1. Ru2PS2Br (P21), ε_biax = +2.25% in the (001) plane: PBEsol (remark: doubtful: the average over energy may be far from the value at the Fermi level itself, and can even change the other way) density of states within about 0.4 eV of the Fermi energy 0.234 states/eV per atom
2. CoNi3Si8 (C2/m), ε_biax = +2% in the (100) plane: PBE density of states within about 0.4 eV of the Fermi energy 0.217 states/eV per atom
3. Hf2ZrNbO8 (Pmm2), +1.6% biaxial strain in the (001) plane, other dimensions held: PBE (remark: doubtful) density of states within about 0.4 eV of the Fermi energy 0.300 states/eV per atom
4. Re2MoO9 (Cmmm): TPSS (remark: doubtful) density of states within about 0.4 eV of the Fermi energy 0.304 states/eV per atom
5. vanadyl molybdate (VMoO5) (P4/n), ε_biax = +2.4% in the (001) plane: LDA density of states within about 0.4 eV of the Fermi energy 0.358 states/eV per atom, largest atomic spin magnetic moment 0.002 μ_B [experimental value: unstrained VMoO5 (P4/n): ordered moment = 0.41 μB (for V, 2 K, neutron powder diffraction)]
6. Lu2Ru3Fe3Si4 (P2/m): r²SCAN+rVV10 density of states within about 0.4 eV of the Fermi energy 0.611 states/eV per atom, spin polarization around the Fermi energy -40.32 %, largest atomic spin magnetic moment 1.981 μ_B
7. YSc4AlN6 (P4mm): PBEsol (remark: doubtful: the average over energy may be far from the value at the Fermi level itself, and can even change the other way) density of states within about 0.4 eV of the Fermi energy 0.036 states/eV per atom
8. Co8Si3Ge (Pm): PBE density of states within about 0.4 eV of the Fermi energy 0.984 states/eV per atom, spin polarization around the Fermi energy -13.30 %, largest atomic spin magnetic moment 0.560 μ_B